Calculated properties

HSE06 predicts that N substituting for O (6-fold site) in Na3In2CoO6 (C2/m) (5.56% N) has a theoretical gap between filled and empty levels of 1.964 eV, a net spin moment of the cell of 1 μB and a largest spin moment on one atom of 0.475 μB.
PBEsol gives a Ge substitutional on Al in spinel-type Fe₂AlO₄ (1 in every 4 substituted) a substitution energy of 3.21 eV.
RPBE gives a neutral Hg-site vacancy in CdHgZn₂S₄ (#156) (supercell size: 32 atoms) a theoretical widest gap near the Fermi level of 1.340 eV and a theoretical gap between filled and empty levels of 0.000 eV.
revPBE+D3(BJ) predicts that ZnSiN₂ (zinc silicon nitride) (#166) has an electron effective mass of 0.44 electron masses.
PBEsol gives Co₄HfZrSiGe₃ (#38) a density of 8.967 g/cm³, a mean distance to the nearest neighbour of 2.372 Å, a lattice constant a of 5.317 Å, a lattice constant b of 5.312 Å, a lattice constant c of 9.853 Å and a mean distance from Si to its 5 nearest neighbours of 2.245 Å.
revPBE+D3(BJ) predicts that Ca₃CTe (#221) has a bulk modulus of 52 GPa.
rSCAN predicts that the (112̄0) surface of AlB₂ (aluminum diboride) (#191) (6.0 Å slab) has a density of states within about 0.2 eV of the Fermi level of 0.211 states/eV per atom.
PET-OMAD-S (machine-learned potential) predicts that a B substitutional on C (next to 6 W) in TiW₃C₂N₂ (#156) (1 in every 8 substituted) has a substitution energy of -0.17 eV.
PBEsol+D3 gives a neutral Rb-site vacancy in Rb₂CaZnF₆ (#123) (supercell size: 30 atoms) a theoretical widest gap near the Fermi level of 5.380 eV and a theoretical gap between filled and empty levels of 0.000 eV.
SevenNet-l3i5+D3(BJ) (machine-learned potential) gives ordered Sn₀.₅Ge₀.₅O₂ (#113) a volume of 11.0 Å³ per atom.
revPBE gives a (010)-oriented film of CrMnAs₂ (~12 Å thick, indexed on the ordered crystal's axes) a density of states within about 0.2 eV of the Fermi level of 0.662 states/eV per atom, a spin polarisation near the Fermi level of -11.18 % and a largest spin moment on one atom of 3.157 μB.
MACE-MPA-0 (machine-learned potential) gives the neutral O self-interstitial in andalusite (Al₂SiO₅) (32-atom cell, μi = μi(pure element)) a formation energy of 1.99 eV.
PBE gives neutral Ga on the In site (site 2 of 2) in InGaAlP₃ (#156) (36-atom cell, μi = μi(pure element)) a formation energy of -0.55 eV.
PET-OMat-S (machine-learned potential) gives FeCoNi (Imm2) a volume of 11.1 Å³ per atom.
r2SCAN predicts that the (112̄0) surface of ordered Sr₀.₂Ca₀.₈S (#166) (8.1 Å slab) has an ionization energy of 4.61 eV.
PBEsol predicts that PtVSi (#194) has a lattice constant a of 4.210 Å, a lattice constant c of 5.305 Å, a density of 11.18 g/cm³, a mean distance to the nearest neighbour of 2.505 Å and a shortest distance between two atoms of 2.431 Å.
vdW-DF-cx gives the (110) surface of FePtNi₂ (#47) (6.2 Å slab) a work function of 5.08 eV.
HSE06 gives orthorhombic iron disulfide a theoretical widest gap near the Fermi level of 2.310 eV and a theoretical gap between filled and empty levels of 2.310 eV.
revPBE+D3(BJ) predicts that a 2D form of BiSbSe₂Te (#160) (number of layers: 1) has an ionization energy of 5.43 eV.
PBEsol gives the (100) surface of W₂Mo (#65) (9.0 Å slab) (remark: doubtful: it includes the strain energy of another functional's geometry) a surface energy of 3.45 J/m².
PBE0 predicts that MoSSe (#187) has a theoretical widest gap near the Fermi level of 1.902 eV and a theoretical gap between filled and empty levels of 1.902 eV. When MoSSe (P3m1) is measured, the band gap is 1.96 eV (film, 1 layer, 13 K, scanning tunnelling spectroscopy).
PBE predicts that Cu₄TiP₂As₂ (#123) has a lattice constant a of 3.579 Å and a lattice constant c of 11.69 Å.
PBEsol predicts that B20 MnSi (P213) has a density of states within about 0.4 eV of the Fermi level of 0.769 states/eV per atom, a spin polarisation near the Fermi level of -20.55 % and a largest spin moment on one atom of 0.959 μB. As measured, it has an ordered moment of 0.4 μB (cubic B20, for Mn, 0 K).
r2SCAN gives a sheet of InGaSe2 (P3m1) (3 layers) (remark: doubtful) an electron affinity of 4.34 eV.
PBEsol predicts that a neutral Zr-site vacancy in ZrSeF₂ (#123) (supercell size: 32 atoms) has a mean outward shift of the defect site's first shell of neighbours of 0.391 Å and a largest shift of a host atom of 1.159 Å.
r2SCAN gives the (101̄1) surface of W₆Cr₇ (#166) (12.4 Å slab) (remark: doubtful: it includes the strain energy of another functional's geometry) a surface energy of 3.60 J/m².
optB86b-vdW predicts that the (0001) surface of La₃Y (#194) (12.0 Å slab) has a work function of 3.43 eV.
PET-OMAD-S (machine-learned potential) predicts that a neutral Mg-on-In antisite in MgIn2 (C2/m) (27-atom cell, In-rich) has a formation energy of 0.02 eV.
PBE0@PBE predicts that AlPO4 (P21) has a theoretical smallest direct gap of 8.067 eV.
vdW-DF-cx predicts that the (110) surface of beta-mercury sulfide (#216) (12.5 Å slab) has an electron affinity of 5.18 eV.
PBEsol+D3(BJ) gives the (100) surface of ordered Mg₀.₅Cd₀.₅Se (#31) (8.5 Å slab) an electron affinity of 4.08 eV.
PBE predicts that a neutral Hf-site vacancy in ordered Hf₀.₂₅Ti₀.₇₅N (#47) (32-atom cell, μi = μi(pure element)) (remark: doubtful: it includes the strain energy of another functional's geometry) has a formation energy of 3.33 eV.